Computed values

cubic aluminum nitride (F-43m, No. 216), +4.5% uniaxial strain along [001]; DD-RSH-CAM; theoretical minimum direct band gap: 5.998 eV [experiment: AlN (F-43m): smallest direct gap = 5.93 eV (film, spectroscopic ellipsometry)]
4H-germanium, -2.4% uniaxial strain along [11-20]; GW (G₀W₀@HSE06); theoretical minimum direct band gap: 0.806 eV
HgCu₂SiS₄ (Pc, No. 7), +1.5% shear strain between [001] and [010]; CAM-B3LYP; theoretical minimum direct band gap: 4.774 eV
GeSeH2 (Cm), on the lattice of GeSH2; DD-RSH-CAM; theoretical minimum direct band gap: 3.648 eV
AsNS2F6 (C2/m); r2SCAN+rVV10; theoretical minimum direct band gap: 2.639 eV
RhAgZnH₆ (F-43m, No. 216); LMBJ; theoretical minimum direct band gap: 3.213 eV
ordered Mg₀.₂Zn₀.₈S (I-4m2, No. 119); r²SCAN; theoretical minimum direct band gap: 2.890 eV
Y2S2Se (Immm), +4.5% shear strain between [010] and [100]; r²SCAN; theoretical minimum direct band gap: 2.606 eV
AgLaMg₂F₈ (I4/mmm, No. 139); RS-DDH; theoretical minimum direct band gap: 7.402 eV
Be3ZnSe4 (P-43m), at 12 GPa; DD-r2SCANH; theoretical minimum direct band gap: 3.727 eV
Sn₄S₂SeTe (P4mm, No. 99), on the lattice of Pb4S2SeTe; HSE; theoretical minimum direct band gap: 0.490 eV
KNaTe (F-43m, No. 216); MS2; theoretical minimum direct band gap: 2.557 eV
IrBa₂H₅ (I4mm, No. 107); DFT-LDA; theoretical minimum direct band gap: 0.364 eV
monoclinic hafnium molybdate (C2/c, No. 15), +2% biaxial strain in the (001) plane; r²SCAN; theoretical minimum direct band gap: 3.367 eV
Ba₃AsCl₃ (Pm-3m, No. 221); HSE; theoretical minimum direct band gap: 1.667 eV
AlIn₄P₃Sb₂ (Imm2, No. 44), at 8 GPa; B3PW91; theoretical minimum direct band gap: 1.504 eV
Ag₄KCsRb₂Te₄ (C2/m, No. 12); DSH; theoretical minimum direct band gap: 1.823 eV
Cu₂GeSSe₂ (Cmc2₁, No. 36); r²SCAN; theoretical minimum direct band gap: 0.303 eV
MgBaOS (P6₃mc, No. 186); GGA-PBEsol; theoretical minimum direct band gap: 3.542 eV
Ga₂InBP₄ (R3m, No. 160); HISS; theoretical minimum direct band gap: 1.270 eV
mercury(II) cyanamide (P2₁/c, No. 14), +1.2% uniaxial strain along [001]; DFT-LDA; theoretical minimum direct band gap: 2.160 eV
ordered Mg₀.₄Cd₀.₆S (Imm2, No. 44); HSE; theoretical minimum direct band gap: 2.779 eV
Ga3Al2Sb5 (Imm2); HSE; theoretical minimum direct band gap: 1.257 eV [experiment: Al0.4Ga0.6Sb (alloy, F-43m): band gap = 1.16 eV (300 K, cast ingot, p-type 8.6e17 to 2.8e18 cm-3, optical)]
La2Mn2O3Te2 (I4/mmm), -2.4% biaxial strain in the (100) plane; HSE; theoretical minimum direct band gap: 2.177 eV; elastic strain energy: 9.656 meV/atom; avg. in-plane stress (+ = tension): -3.298 GPa